Computed values

hybrid DFT (HSE06) gives AlIn2Sc4N7 (C2/m) a calculated widest gap near the Fermi level of 2.033 eV and a calculated gap between filled and empty levels of 2.033 eV.
DFT (PBEsol) predicts that RhMo2Ta3 (P4/mmm) has an elastic constant C33 of 406.9 GPa, an elastic constant C44 of 60.71 GPa, a Poisson's ratio (Hill average) of 0.354, a longitudinal speed of sound in a polycrystal of 4.964 km/s, a transverse speed of sound in a polycrystal of 2.358 km/s and an elastic Debye temperature of 312.4 K.
DFT (r2SCAN) predicts that HfScAs (P4/nmm) has a density of states within about 0.4 eV of the Fermi level of 0.704 states/eV per atom.
DFT (PBEsol) predicts that Hg4Cd2Mg2Te7Se (I4mm) has a density of states within about 0.4 eV of the Fermi level of 0.431 states/eV per atom.
SevenNet-l3i5 (machine-learned potential) predicts that Hf substituting for Ta in TaW6Mo (P4/mmm) (1 in 4) has a substitution energy of 0.3 eV.
DFT (PBEsol) predicts that Al2Co2Ti(11-20) surface (R3m) (5.5 Å film) has a work function of 3.8 eV.
r2SCAN+rVV10 gives TiRhCoZn (F-43m) a density of states within about 0.2 eV of the Fermi level of 0.158 states/eV per atom and a mean Fermi velocity of 3.942 10⁵ m/s.
Hartree-Fock predicts that the neutral Ge vacancy in SnGe2N4 (Fd-3m) (28-atom cell) has a net spin moment of the cell of 4 μB and a largest spin moment on one atom of 0.810 μB.
DFT (r2SCAN) predicts that IrThSi3 (I4mm) has a lattice constant a of 4.268 Å, a lattice constant c of 9.723 Å, a density of 9.537 g/cm³, a mean distance to the nearest neighbour of 2.528 Å and a shortest distance between two atoms of 2.377 Å.
SevenNet-0 (machine-learned potential) gives a neutral Cl vacancy in Cs2BrClF2 (I4mm) (30-atom cell, from the pure elements) a formation energy of 0.9 eV.
Measurements on undoped MgTe (F-43m) find a band gap of 3.67 eV (2 K). LAK predicts that a substitutional P impurity at the Mg site in B8 magnesium telluride (1 in 24) has a calculated widest gap near the Fermi level of 1.567 eV and a calculated gap between filled and empty levels of 0.000 eV.
DFT (r2SCAN) predicts that HgBeS2(110) surface (I-42d) (3.8 Å film) has a calculated smallest direct gap of 2.871 eV.
r2SCANh gives GaInSrO4 (Imma) a calculated band gap of 3.2 eV.
DFT (r2SCAN) predicts that CrNbP(10-10) surface (P-62m) (5.5 Å film) has a net magnetic moment of 0.5 μB per atom.
DFT (r2SCAN) gives rubidium nickel tribromide(11-20) surface (P63/mmc) (14.5 Å film) (remark: not the ground state) an electron affinity of 4.5 eV.
PET-OMat-S (machine-learned potential) predicts that Ag2Al6AsP3Te4 (Fmm2) has a shear modulus (Hill average) of 23.26 GPa, a Young's modulus (Hill average) of 61.34 GPa, a highest zone-centre vibration of the computed cell of 399.8 cm⁻¹, an energy of mixing from AgAl3As2Te2 and AgAl3P2Te2 in the P-4m2 structure of 0.773 meV/atom, a Poisson's ratio (Hill average) of 0.319 and a longitudinal speed of sound in a polycrystal of 4.557 km/s.